SnGe3Si2N8 in R3m, neutral Sn antisite on the Si site (4-fold site), 28-atom simulation cell; HSE06@PBE; calculated maximum bandgap in the neighbourhood of the Fermi energy 3.587 eV; calculated energy of the lowest unoccupied state relative to the highest occupied state 3.587 eV
hexagonal MoTe2, substitutional vanadium on the Mo site, doped at 1 in 8, biaxially strained by +1% in the (0001) plane; LDA; calculated maximum bandgap in the neighbourhood of the Fermi energy 0.416 eV; calculated energy of the lowest unoccupied state relative to the highest occupied state 0.000 eV [expt.: undoped MoTe2 (2H, P63/mmc): band gap 0.88 eV (300 K, infrared measurement at ambient conditions)]
antifluorite Li2S in Fm-3m, Cl substituting for S, 12.5% Cl; vdW-DF-cx; calculated maximum bandgap in the neighbourhood of the Fermi energy 3.049 eV; calculated energy of the lowest unoccupied state relative to the highest occupied state 0.000 eV
Pb2ZnO3 in P4mm; HSE03; calculated maximum bandgap in the neighbourhood of the Fermi energy 2.293 eV; calculated energy of the lowest unoccupied state relative to the highest occupied state 2.293 eV
InGa3Se3S in P3m1, Si substituting for Ga (site 1 of 3), 1 in 12; LDA; calculated maximum bandgap in the neighbourhood of the Fermi energy 0.242 eV; calculated energy of the lowest unoccupied state relative to the highest occupied state 0.000 eV
boron subarsenide (B6As), substitutional C on the B site (next to 6 B), 1 out of 24; PBEsol; calculated maximum bandgap in the neighbourhood of the Fermi energy 2.439 eV; calculated energy of the lowest unoccupied state relative to the highest occupied state 0.000 eV [expt.: undoped B6As (R-3m): band gap 3.47 eV (0 K, photoluminescence at 8-294 K)]
Na3Li3Cl4I2 in P2/m, neutral Cl vacancy (site 2 of 2), 24-atom simulation cell; PBE; calculated maximum bandgap in the neighbourhood of the Fermi energy 1.299 eV; calculated energy of the lowest unoccupied state relative to the highest occupied state 0.000 eV
InGaZnO4 in R3m, substitutional Al on the Zn site, 1 out of 7; r2SCAN; calculated maximum bandgap in the neighbourhood of the Fermi energy 1.904 eV; calculated energy of the lowest unoccupied state relative to the highest occupied state 0.000 eV [expt.: undoped InGaZnO4 (R-3m): band gap 3.27 eV (powder, optical gap)]
cubic BaZrO3; PBEsol; calculated maximum bandgap in the neighbourhood of the Fermi energy 3.041 eV; calculated energy of the lowest unoccupied state relative to the highest occupied state 3.041 eV [expt.: band gap 5.3 eV (cubic perovskite)]
rock-salt PbTe, substitutional As on the Te site, 1 out of 16; SCAN; calculated maximum bandgap in the neighbourhood of the Fermi energy 0.793 eV; calculated energy of the lowest unoccupied state relative to the highest occupied state 0.000 eV [expt.: undoped PbTe (rock salt, Fm-3m): band gap 0.31 eV (300 K)]
ordered W0.5Mo0.5O3 in Pc, neutral interstitial W, 32-atom simulation cell; PBEsol; calculated maximum bandgap in the neighbourhood of the Fermi energy 1.404 eV; calculated energy of the lowest unoccupied state relative to the highest occupied state 0.000 eV
GaAl3N4 in Pmc21, neutral H interstitial, 32-atom cell; LDA (remark: doubtful: the moment doesn't fit the electron count, so bands are partly filled on this k-mesh); calculated maximum bandgap in the neighbourhood of the Fermi energy 2.767 eV; calculated energy of the lowest unoccupied state relative to the highest occupied state 0.000 eV [expt.: Al0.75Ga0.25N (alloy, wurtzite, P63mc): band gap 5.25 eV (film, 300 K, deep-UV photoluminescence)]
ordered Ga0.75Al0.25As in P-4m2, neutral Ga vacancy (site 2 of 2), 32-atom simulation cell, +1% equibiaxial strain parallel to (001); PBE; calculated maximum bandgap in the neighbourhood of the Fermi energy 0.645 eV; calculated energy of the lowest unoccupied state relative to the highest occupied state 0.000 eV [expt.: Ga0.75Al0.25As (alloy, F-43m): band gap 1.81 eV (film, 300 K, direct, reflectivity)]
NaCl-type MgSe, substitutional P on the Se site, 1 out of 27; HSE06; calculated maximum bandgap in the neighbourhood of the Fermi energy 1.975 eV; calculated energy of the lowest unoccupied state relative to the highest occupied state 0.490 eV; net μ_spin per cell 1 Bohr magnetons; maximum spin magnetic moment on a single atom 0.247 Bohr magnetons [expt.: undoped MgSe (zincblende, F-43m): band gap 4.0 eV]
alpha-Si3N4 in P31c, O substituting for N (site 1 of 4), 1 in 16; PBEsol; calculated maximum bandgap in the neighbourhood of the Fermi energy 2.435 eV; calculated energy of the lowest unoccupied state relative to the highest occupied state 0.642 eV [expt.: undoped Si3N4 (P31c): optical gap 5.6 eV (powder, diffuse reflectance edge)]
CaZnO2 in P-4m2, Sn substituting for Zn, 1 in 8; HSE06@PBE (remark: doubtful); calculated maximum bandgap in the neighbourhood of the Fermi energy 1.388 eV
Sc2InN3 in Immm, substitutional S on the N site (site 1 of 2), 1 out of 15; PBE; calculated maximum bandgap in the neighbourhood of the Fermi energy 1.210 eV; calculated energy of the lowest unoccupied state relative to the highest occupied state 0.000 eV
Cd2ZnSSe2 in I-4m2, neutral Se vacancy, 30-atom cell; r2SCAN+D4; calculated maximum bandgap in the neighbourhood of the Fermi energy 1.633 eV; calculated energy of the lowest unoccupied state relative to the highest occupied state 1.633 eV
GeSiN2O in Cm; HSE06@PBE; calculated maximum bandgap in the neighbourhood of the Fermi energy 5.137 eV; calculated energy of the lowest unoccupied state relative to the highest occupied state 5.137 eV
Bi2Sb2Se3Te3 in Cm; HSE06; calculated maximum bandgap in the neighbourhood of the Fermi energy 0.411 eV; calculated energy of the lowest unoccupied state relative to the highest occupied state 0.411 eV
BiSb3Te6, substitutional P on the Te site (site 3 of 6) in a sheet, 1 out of 18; r2SCAN; calculated maximum bandgap in the neighbourhood of the Fermi energy 0.787 eV; calculated energy of the lowest unoccupied state relative to the highest occupied state 0.000 eV
YAgF4 in R-3m, substitutional Pb on the Y site, 1 out of 4; PW91; calculated maximum bandgap in the neighbourhood of the Fermi energy 3.002 eV; calculated energy of the lowest unoccupied state relative to the highest occupied state 0.000 eV
BiSb3SeTe5 in Cm, neutral Sb vacancy (site 3 of 3), 30-atom simulation cell; PBE+D3(BJ); calculated maximum bandgap in the neighbourhood of the Fermi energy 0.369 eV; calculated energy of the lowest unoccupied state relative to the highest occupied state 0.000 eV
WMoSe2S2 in P3m1, substitutional As on the Se site (next to 3 W), 1 out of 8; GFN1-xTB (tight binding); calculated maximum bandgap in the neighbourhood of the Fermi energy 0.657 eV; calculated energy of the lowest unoccupied state relative to the highest occupied state 0.000 eV [expt.: WMoSe2S2 (alloy, P63/mmc): optical gap 1.74 eV (nanostructure, UV-Vis absorbance)]